With HSEsol, we obtain for a thin film exposing the (100) face of HfTiO4 (approximately 12 Å thick, indexed in the unit cell of the ordered structure) a CBM depth below vacuum of 3.15 eV.
With r2SCAN, we obtain for monoclinic GeSi7 (Pm) a unit-cell edge length a of 6.369 Å, a b-axis lattice constant of 3.850 Å and a length of lattice vector c of 6.667 Å.
With PBE, we obtain for a neutral Na vacancy in NaNCO (R3m) (52-atom cell) a total spin magnetic moment of the cell of 1 μB and a largest single-site spin moment (m_max) of 0.035 μB.
Calculations on the neutral point defect Ag_Al in rhombohedral AgAl (R-3m) (cell size N_atoms = 32) with LDA+SOC yield a density of states within about 0.4 eV of the Fermi energy of 0.339 states/eV per atom.
Calculations on the (11-20) facet of trigonal HfMoC (P3m1) (slab thickness = 4.7 Å) with PET-OMat-S (machine-learned potential) yield a surface energy γ of 2.55 J/m^2.
With LDA, we obtain for a thin film exposing the (001) face of Ag (around 10 angstroms thick, outermost silver swapped out for nickel) a magnetization M of 0.21 μB per atom.
Calculations on the (100) facet of orthorhombic TiIrO4 (Cmmm) (slab thickness = 6.4 Å) with PBEsol yield a workfunction of 5.69 eV.
Calculations on a neutral Ge vacancy in SiGe (R-3m) (64-atom cell, Si-rich) with r2SCAN (remark: doubtful) yield a defect formation enthalpy ΔHf of 3.67 eV.
Calculations on the (11-20) facet of trigonal Si3CGe2 (P3m1) (slab thickness = 9.1 Å) with PBE (remark: doubtful: it includes the strain energy of another functional's geometry) yield a surface energy γ of 0.42 J/m^2.
Calculations on the (10-10) facet of trigonal Cd6S3TeSe2 (P31m) (slab thickness = 6.5 Å) with r2SCAN (remark: doubtful: it includes the strain energy of another functional's geometry) yield a surface energy γ of 0.36 J/m^2.
Calculations on monoclinic Bi2Sb2Se3Te3 (Cm) with PET-MAD-S 1.6+D3(BJ) (machine-learned potential) yield a formation energy per atom of -0.26 eV/atom.
With HSEsol, we obtain for the (11-20) facet of rhombohedral In3Ga2P3As2 (R3m) (slab thickness = 8.2 Å) a valence band maximum below the vacuum level of 5.54 eV.
Calculations on the (11-20) surface of GaBSb2 (R3m) (6.0 Å film) with r2SCAN yield a valence band maximum below the vacuum level of 4.16 eV.
With rev-vdW-DF2, we obtain for a two-dimensional crystal of α-SnSe (1 layer thick) an energy of cleavage of 0.50 J/m^2.
With PBEsol+D3(BJ)+U, we obtain for chalcopyrite CuAlS2 (I-42d) a theoretical largest energy gap near the Fermi level of 2.333 eV and a theoretical highest occupied to lowest unoccupied eigenvalue gap of 2.333 eV. When it is measured, the band gap is 3.49 eV (300 K, optical).
With SevenNet-0+D3(BJ) (machine-learned potential), we obtain for CaH4CdO4 (P2/m) (remark: without LO-TO splitting) a top zone-centre optical mode of 3732 cm^-1.
Calculations on the (010) facet of monoclinic MgCd3S4 (P21/m) (slab thickness = 5.7 Å) with PBEsol+D3 yield a workfunction of 4.66 eV.
With r2SCAN, we obtain for the (110) surface of Heusler ScCu2In (Fm-3m) (6.8 Å film) a theoretical bandgap of 0.00 eV.
Calculations on Bi substituting for As in Ag3AsS4 (P-43m) (1 in 4) with LAK (remark: doubtful: it includes the strain energy of another functional's geometry) yield a substitutional energy of 0.64 eV.
With PBE+D3, we obtain for the point defect Ge_In (site 2 of 2) in trigonal In2GaP3 (P3m1) (1-in-8 replacement) a substitutional energy of 0.88 eV.
Calculations on a sheet of Ge2Al2Se5 (P-3m1) (2 layers) with rVV10 yield a valence band maximum below the vacuum level of 5.32 eV.
Calculations on the (11-20) facet of rhombohedral Sc3AlN4 (R-3m) (slab thickness = 6.2 Å) with HSE06 yield a theoretical bandgap of 2.30 eV.
Calculations on L11 PtCu with PBEsol yield a density of states within about 0.4 eV of the Fermi energy of 0.495 states/eV per atom.
Calculations on the (11-20) surface of Au2Ag (P-3m1) (7.2 Å film) with PBEsol yield a mean nearest-neighbor separation of 2.781 Å, a film thickness t from the outermost nuclear positions of 5.674 Å and a separation of the closest pair of atoms of 2.762 Å.